{"compound": "Pd3AuBiSn", "space_group": "P3m1", "method": "DFT-PBE", "remark": "doubtful", "cell length c [Å]": 6.034}
{"compound": "SiGe", "space_group": "P-6m2", "system": "-1.6% uniaxial strain along [11-20]", "method": "DFT-PBE", "cell length c [Å]": 13.06, "mass density [g/cm^3]": 3.841, "mean nearest-neighbor separation [Å]": 2.410, "shortest center-to-vertex distance in the Si coordination polyhedron [Å]": 2.387, "longest Si bond length in the first coordination shell [Å]": 2.433, "average transverse strain [%]": 0.305}
{"compound": "Hf2Zr3O10", "space_group": "R-3m", "system": "+1.5% biaxial strain in the (11-20) plane", "method": "DFT-PBE", "cell length c [Å]": 44.83, "mass density [g/cm^3]": 7.790, "mean nearest-neighbor separation [Å]": 2.205, "shortest center-to-vertex distance in the O coordination polyhedron [Å]": 2.199, "longest O bond length in the first coordination shell [Å]": 2.261, "out-of-plane strain normal to (11-20) [%]": -1.327}
{"compound": "MoWO6", "space_group": "P4mm", "system": "-3.6% uniaxial strain along [110]", "method": "DFT-PBE", "remark": "doubtful", "cell length c [Å]": 4.251, "average transverse strain [%]": 1.935}
{"compound": "NbWTe4", "space_group": "P-6m2", "method": "rev-vdW-DF2", "remark": "doubtful", "cell length c [Å]": 14.00}
{"compound": "HgBa2Ca2Zn3O8", "space_group": "P4/mmm", "system": "+0.8% uniaxial strain along [100]", "method": "DFT-PBEsol", "cell length c [Å]": 15.31, "mass density [g/cm^3]": 6.086, "mean nearest-neighbor separation [Å]": 2.134, "shortest center-to-vertex distance in the Hg coordination polyhedron [Å]": 2.000, "longest Hg bond length in the first coordination shell [Å]": 2.000, "average transverse strain [%]": -0.280}
{"compound": "NaGa4", "space_group": "I4/mmm", "method": "DFT-PBEsol", "remark": "doubtful", "cell length c [Å]": 11.22, "mean nearest-neighbor separation [Å]": 2.688, "shortest center-to-vertex distance in the Ga coordination polyhedron [Å]": 2.483, "experiment": "a = 4.226, c = 11.263 Å"}
{"compound": "SiO2", "space_group": "P6222", "system": "-3% biaxial strain in the (10-10) plane", "method": "DFT-PBE", "cell length c [Å]": 5.420, "mass density [g/cm^3]": 2.446, "mean nearest-neighbor separation [Å]": 1.611, "shortest center-to-vertex distance in the O coordination polyhedron [Å]": 1.606, "longest O bond length in the first coordination shell [Å]": 1.616, "out-of-plane strain normal to (10-10) [%]": 3.028, "experiment": "unstrained SiO2 (β-quartz, P6222): a = 5.01, c = 5.446 Å, density 2.53 g/cm³ (high-temperature phase)"}
{"compound": "InAlO3", "space_group": "R3m", "system": "-2.25% biaxial strain in the (10-10) plane", "method": "DFT-PBE", "cell length c [Å]": 17.74, "mass density [g/cm^3]": 5.741, "mean nearest-neighbor separation [Å]": 1.930, "shortest center-to-vertex distance in the Al coordination polyhedron [Å]": 1.866, "longest Al bond length in the first coordination shell [Å]": 1.910, "out-of-plane strain normal to (10-10) [%]": 2.157}
{"compound": "Cu2ZnGeTe4", "space_group": "I-42m", "system": "+2% biaxial strain in the (100) plane", "method": "DFT-r2SCAN", "cell length c [Å]": 12.22, "mass density [g/cm^3]": 5.817, "mean nearest-neighbor separation [Å]": 2.595, "shortest center-to-vertex distance in the Te coordination polyhedron [Å]": 2.570, "longest Te bond length in the first coordination shell [Å]": 2.682, "out-of-plane strain normal to (100) [%]": -2.202, "experiment": "unstrained Cu2ZnGeTe4 (stannite, I-42m): density 6.067 g/cm³ (300 K, X-ray); unstrained Cu2ZnGeTe4 (I-42m): c = 11.85 Å (powder)"}
{"compound": "pre-perovskite PbTiO3", "space_group": "I4/m", "system": "+1% biaxial strain in the (110) plane", "method": "DFT-PBEsol", "cell length c [Å]": 3.810, "mass density [g/cm^3]": 6.863, "mean nearest-neighbor separation [Å]": 1.919, "shortest center-to-vertex distance in the Pb coordination polyhedron [Å]": 2.234, "longest Pb bond length in the first coordination shell [Å]": 2.583, "out-of-plane strain normal to (110) [%]": -0.660, "experiment": "unstrained PbTiO3 (I4/m): a = 12.385, c = 3.82 Å (293 K, synchrotron powder diffraction); unstrained PbTiO3 (macedonite, tetragonal, P4mm): density 7.82 g/cm³ (natural mineral)"}
{"compound": "lithium zinc niobate (LiZnNbO4)", "space_group": "P4_122", "system": "-0.5% biaxial strain in the (100) plane", "method": "DFT-PBEsol", "cell length c [Å]": 8.306, "mass density [g/cm^3]": 4.991, "mean nearest-neighbor separation [Å]": 1.928, "shortest center-to-vertex distance in the Zn coordination polyhedron [Å]": 1.950, "longest Zn bond length in the first coordination shell [Å]": 1.967, "out-of-plane strain normal to (100) [%]": 0.401, "experiment": "unstrained LiZnNbO4 (spinel, P4122): a = 6.082, c = 8.403 Å"}
{"compound": "Mo3P", "space_group": "I-42m", "system": "-1.6% uniaxial strain along [100]", "method": "DFT-PBEsol", "cell length c [Å]": 4.821, "mass density [g/cm^3]": 9.341, "mean nearest-neighbor separation [Å]": 2.444, "shortest center-to-vertex distance in the Mo coordination polyhedron [Å]": 2.413, "longest Mo bond length in the first coordination shell [Å]": 3.192, "average transverse strain [%]": 0.564, "experiment": "unstrained Mo3P (tetragonal, I-42m): density 9.07 g/cm³; unstrained Mo3P (α-V3S type, I-42m): a = 9.794, c = 4.827 Å"}
{"compound": "Rb2FBr", "space_group": "P4/mbm", "system": "+1% uniaxial strain along [100]", "method": "DFT-PBE", "cell length c [Å]": 3.934, "mass density [g/cm^3]": 3.437, "mean nearest-neighbor separation [Å]": 2.966, "shortest center-to-vertex distance in the F coordination polyhedron [Å]": 2.753, "longest F bond length in the first coordination shell [Å]": 2.753, "average transverse strain [%]": -0.130}
{"compound": "KNaMg2As2", "space_group": "P4mm", "system": "+1.5% biaxial strain in the (100) plane", "method": "DFT-PBEsol", "cell length c [Å]": 7.577, "mass density [g/cm^3]": 2.850, "mean nearest-neighbor separation [Å]": 2.900, "shortest center-to-vertex distance in the Mg coordination polyhedron [Å]": 2.692, "longest Mg bond length in the first coordination shell [Å]": 2.728, "out-of-plane strain normal to (100) [%]": -0.525}
{"compound": "BaCaTi2O6", "space_group": "Pmm2", "method": "DFT-PBE", "remark": "doubtful", "cell length c [Å]": 4.382}
{"compound": "LiPtF6", "space_group": "R-3", "method": "DFT-PBEsol", "cell length c [Å]": 13.50, "mass density [g/cm^3]": 5.361, "mean nearest-neighbor separation [Å]": 1.918, "experiment": "c = 13.592 Å (single crystal, 100 K, single-crystal X-ray diffraction)"}
{"compound": "Ruddlesden-Popper strontium orthotitanate", "system": "+1% uniaxial strain along [100]", "method": "DFT-r2SCAN", "cell length c [Å]": 12.58, "mass density [g/cm^3]": 4.957, "mean nearest-neighbor separation [Å]": 2.112, "shortest center-to-vertex distance in the O coordination polyhedron [Å]": 1.944, "longest O bond length in the first coordination shell [Å]": 1.986, "average transverse strain [%]": -0.218, "experiment": "unstrained Sr2TiO4 (I4/mmm): density 4.7 g/cm³; unstrained Sr2TiO4 (Ruddlesden-Popper, I4/mmm): a = 3.89, c = 12.7 Å"}
{"compound": "NiAs-type chromium antimonide", "system": "+1.2% biaxial strain in the (10-10) plane", "method": "DFT-PBEsol", "cell length c [Å]": 5.798, "mass density [g/cm^3]": 7.372, "mean nearest-neighbor separation [Å]": 2.696, "shortest center-to-vertex distance in the Cr coordination polyhedron [Å]": 2.696, "longest Cr bond length in the first coordination shell [Å]": 2.899, "out-of-plane strain normal to (10-10) [%]": -1.070, "experiment": "unstrained CrSb (NiAs type, P63/mmc): a = 4.13, c = 5.51 Å; unstrained CrSb (P63/mmc): density 7.11 g/cm³"}
{"compound": "calcite-type zinc carbonate", "system": "+3% biaxial strain in the (10-10) plane", "method": "DFT-PBE", "cell length c [Å]": 15.70, "mass density [g/cm^3]": 4.108, "mean nearest-neighbor separation [Å]": 1.459, "shortest center-to-vertex distance in the Zn coordination polyhedron [Å]": 2.103, "longest Zn bond length in the first coordination shell [Å]": 2.244, "out-of-plane strain normal to (10-10) [%]": -2.133, "experiment": "unstrained ZnCO3 (smithsonite, R-3c): a = 4.66, c = 14.99 Å, density 4.3 g/cm³ (single crystal, specific gravity)"}
{"compound": "BiCoS3", "space_group": "P4mm", "method": "DFT-PBEsol", "remark": "doubtful", "cell length c [Å]": 5.878}
{"compound": "Sr2TiNbO6", "space_group": "P4/mmm", "system": "+1.6% biaxial strain in the (100) plane", "method": "DFT-r2SCAN", "cell length c [Å]": 4.053, "mass density [g/cm^3]": 5.320, "mean nearest-neighbor separation [Å]": 2.154, "shortest center-to-vertex distance in the Ti coordination polyhedron [Å]": 1.986, "longest Ti bond length in the first coordination shell [Å]": 2.027, "out-of-plane strain normal to (100) [%]": -1.133}
{"compound": "RbLaSn2O6", "space_group": "P4/mmm", "system": "-0.75% biaxial strain in the (100) plane", "method": "DFT-PBEsol", "cell length c [Å]": 8.126, "mass density [g/cm^3]": 6.902, "mean nearest-neighbor separation [Å]": 2.184, "shortest center-to-vertex distance in the Rb coordination polyhedron [Å]": 2.874, "longest Rb bond length in the first coordination shell [Å]": 3.093, "out-of-plane strain normal to (100) [%]": 0.464}
{"compound": "Sn3Ge3N8", "space_group": "P-6", "system": "+2% uniaxial strain along [1-100]", "method": "DFT-PBEsol", "cell length c [Å]": 3.238, "mass density [g/cm^3]": 5.685, "mean nearest-neighbor separation [Å]": 1.899, "shortest center-to-vertex distance in the Ge coordination polyhedron [Å]": 1.833, "longest Ge bond length in the first coordination shell [Å]": 1.897, "average transverse strain [%]": -0.569}
{"compound": "MoRu", "space_group": "P-6m2", "system": "+1% uniaxial strain along [11-20]", "method": "DFT-PBEsol", "cell length c [Å]": 4.394, "mass density [g/cm^3]": 11.39, "mean nearest-neighbor separation [Å]": 2.709, "shortest center-to-vertex distance in the Mo coordination polyhedron [Å]": 2.709, "longest Mo bond length in the first coordination shell [Å]": 2.768, "average transverse strain [%]": -0.333}
{"compound": "Fe5CoPtNi", "space_group": "P4/mmm", "system": "-0.8% uniaxial strain along [010]", "method": "DFT-PBEsol", "cell length c [Å]": 7.257, "mass density [g/cm^3]": 10.50, "mean nearest-neighbor separation [Å]": 2.479, "shortest center-to-vertex distance in the Pt coordination polyhedron [Å]": 2.540, "longest Pt bond length in the first coordination shell [Å]": 2.646, "average transverse strain [%]": 0.370}
{"compound": "MgZnO2", "space_group": "P4/mmm", "system": "-1.5% uniaxial strain along [100]", "method": "DFT-PBEsol", "cell length c [Å]": 4.262, "mass density [g/cm^3]": 5.323, "mean nearest-neighbor separation [Å]": 2.111, "shortest center-to-vertex distance in the Mg coordination polyhedron [Å]": 2.111, "longest Mg bond length in the first coordination shell [Å]": 2.131, "average transverse strain [%]": 0.386}
{"compound": "LuNi4P2", "space_group": "P4_2/mnm", "system": "-0.75% biaxial strain in the (100) plane", "method": "DFT-PBEsol", "cell length c [Å]": 3.518, "mass density [g/cm^3]": 9.238, "mean nearest-neighbor separation [Å]": 2.324, "shortest center-to-vertex distance in the Lu coordination polyhedron [Å]": 2.747, "longest Lu bond length in the first coordination shell [Å]": 3.128, "out-of-plane strain normal to (100) [%]": 0.803, "experiment": "unstrained LuNi4P2 (P42/mnm): a = 7.047, c = 3.583 Å (powder X-ray diffraction)"}
{"compound": "AuAlTeSe", "space_group": "P4/nmm", "method": "DFT-PBEsol", "remark": "doubtful", "cell length c [Å]": 12.52}
{"compound": "CrMoO6", "space_group": "P4mm", "method": "DFT-PBE", "remark": "doubtful", "cell length c [Å]": 4.581}
{"compound": "K2NiF4-type Sr2MoO4", "system": "-1.6% biaxial strain in the (100) plane", "method": "DFT-PBEsol", "cell length c [Å]": 12.60, "mass density [g/cm^3]": 5.921, "mean nearest-neighbor separation [Å]": 2.090, "shortest center-to-vertex distance in the O coordination polyhedron [Å]": 1.907, "longest O bond length in the first coordination shell [Å]": 2.074, "out-of-plane strain normal to (100) [%]": 0.925, "experiment": "unstrained Sr2MoO4 (K2MgF4 type, I4/mmm): a = 3.92, c = 12.84 Å"}
{"compound": "TiMoN2", "space_group": "P3m1", "system": "-1.5% biaxial strain in the (10-10) plane", "method": "DFT-PBEsol", "cell length c [Å]": 16.24, "mass density [g/cm^3]": 7.569, "mean nearest-neighbor separation [Å]": 2.111, "shortest center-to-vertex distance in the Mo coordination polyhedron [Å]": 2.147, "longest Mo bond length in the first coordination shell [Å]": 2.162, "out-of-plane strain normal to (10-10) [%]": 1.064}